Simulation summary

1. Cs2Na2MgCd3Sb4 (space group Cm): DFT (PBEsol) formation energy per atom -0.4 eV atom⁻¹
2. SbGaTe₃ (space group P2₁/m), two-dimensional structure, 1-layer slab: r2SCAN+D3(BJ) ionization energy 4.9 eV
3. Ba₂AuSi (space group R3m): hybrid DFT (HSE06) electronic DOS in a window of about ±0.2 eV centered on the Fermi energy 0.535 states/eV per atom, Fermi-surface average of v_F 3.841 10⁵ m/s
4. TaPd3 (space group Pmmn), (001) surface, 9.7 Å film: DFT (PBEsol) E_vac − E_F 4.9 eV
5. ZrSiO4 (space group I41/amd): TPSS computed width of the largest electronic gap close to E_F 4.950 eV, computed energy separation between the highest filled and lowest empty states 4.950 eV [experiment: band gap = 6.5 eV (body-centred tetragonal, approximate)]
6. YInSe3 (space group P21/m), (100) surface, 13.9 Å film: HSE12 computed lowest direct bandgap 2.885 eV
7. WAl₅ (space group P6₃22), Nb_Al defect (site 3 of 3), on 1 of 30 sublattice sites: r2SCAN+SOC electronic DOS in a window of about ±0.4 eV centered on the Fermi energy 0.247 states/eV per atom
8. Ag₇Al (space group P1̄), neutral V_Ag defect (site 3 of 4), supercell of 24 atoms: DFT (PBEsol) electronic DOS in a window of about ±0.4 eV centered on the Fermi energy 0.284 states/eV per atom
9. Ba₂Pd₄As₂BiSb (space group Cmcm): PET-OMat-S (machine-learned potential) volume 24 Å3/atom
10. ZrTi₂N (space group Cmmm), neutral V_Zr defect, relative to the pure elements, supercell of 36 atoms: DFT-LDA (remark: doubtful: it includes the strain energy of another functional's geometry) formation energy 4.8 eV
11. Zr₃Ir₂NiZnAl₂ (space group Cm), Ti_Zr defect (site 1 of 2), on 1 of 9 sublattice sites: DFT (r2SCAN) electronic DOS in a window of about ±0.4 eV centered on the Fermi energy 0.545 states/eV per atom
12. MgZn4S3Te2 (space group R3m): SCAN harmonic average of the effective mass of holes over crystal directions 0.377 m_e
13. MoRu2Si (space group P4/mmm), (110) surface, 8.1 Å film: r2SCAN+SOC surface formation energy 2.6 J m⁻²
14. Sr₂RuRhSi₂ (space group P4̄m2), Ge_Si defect, x_Ge = 6.25%: DFT (r2SCAN) (remark: doubtful: it relaxed to a cell whose proportions differ from the given one's by over 8%) electronic DOS in a window of about ±0.4 eV centered on the Fermi energy 0.509 states/eV per atom
15. Sr₂Ag₃Zn (space group Fmmm), Ga_Zn defect, on 1 of 6 sublattice sites: DFT (PBEsol) substitutional energy -0.2 eV
16. TaRhSi (space group Pnma): DFT (r2SCAN) a 6.378 Å, lattice parameter b 3.739 Å, unit cell dimension c 7.292 Å [experiment: a = 6.366, b = 3.747, c = 7.298 Å (diffraction, on the paper's own axes)]
17. SrMg₃ZnO₅ (space group Cm): MACE-MPA-0 (machine-learned potential) (remark: doubtful: the cell and its end members may not have kept one structure) alloy formation enthalpy from the C2/m parent compounds SrMg₄O₅ and SrZn₄O₅ -14.98 meV atom⁻¹
18. V₂In (space group I4/mmm), (110) facet, film 11.2 angstroms in thickness: hybrid DFT (HSE06) (remark: doubtful: it includes the strain energy of another functional's geometry) surface formation energy 2.0 J m⁻²
19. Li₂NiCuO₄ (space group P2/m), Co_Ni defect, on 1 of 4 sublattice sites: DFT (r2SCAN) substitutional energy -0.6 eV
20. ScInAl2N4 (space group C2/m): DFT (r2SCAN) shortest interatomic distance d_min 2.063 Å
21. V₂FeNiSn₂ (space group I4̄2d): DFT (PBEsol) (remark: without LO-TO splitting) highest optical phonon frequency at Γ 291 cm⁻¹
22. GaBNP, In substituting for Ga in a sheet, 1 in 8: WC ionization energy 5.4 eV
23. Mg₃Pd₄Al (space group I4/mmm), neutral Al_Pd defect, supercell of 32 atoms: DFT (PBEsol) electronic DOS in a window of about ±0.4 eV centered on the Fermi energy 0.357 states/eV per atom
24. Mg4Ce2PtNi (space group Pm): mBEEF largest single-site spin moment (m_max) 0.935 μ_B
25. Ba₂Nb₂O₇ (space group C2/m), La_Ba defect, on 1 of 6 sublattice sites: hybrid DFT (HSE06) computed width of the largest electronic gap close to E_F 5.674 eV, computed energy separation between the highest filled and lowest empty states 0.000 eV
26. cubic CaSiO3 perovskite (space group Pm-3m), Ti substituting for Ca, 1 in 8: HISS (remark: doubtful) computed width of the largest electronic gap close to E_F 4.581 eV
27. CaLaCo₄P₄ (space group P4/mmm), (101) facet, film 3.5 angstroms in thickness: HSEsol net magnetization 0.5 μB per atom
28. Nb₈Pd (space group I4/mmm), neutral V_Nb defect (8-fold site), supercell of 27 atoms: hybrid DFT (HSE06) electronic DOS in a window of about ±0.4 eV centered on the Fermi energy 0.783 states/eV per atom
29. ScSbTe (space group I4/mmm), (100) facet, film 4.1 angstroms in thickness: WC EA 4.1 eV
30. CdI2 (space group P-3m1), In substituting for Cd (site 3 of 3), 1 in 12: r2SCAN+D3(BJ) substitutional energy 0.8 eV
31. AgHg₂BSe₄ (space group I4̄): r2SCAN+D4 (remark: doubtful: it includes the strain energy of another functional's geometry) formation energy per atom -0.2 eV atom⁻¹
32. Zr₄SnSe₅Te₅ (space group P3m1), Bi_Te defect (site 5 of 5), on 1 of 15 sublattice sites: DFT-LDA electronic DOS in a window of about ±0.4 eV centered on the Fermi energy 0.326 states/eV per atom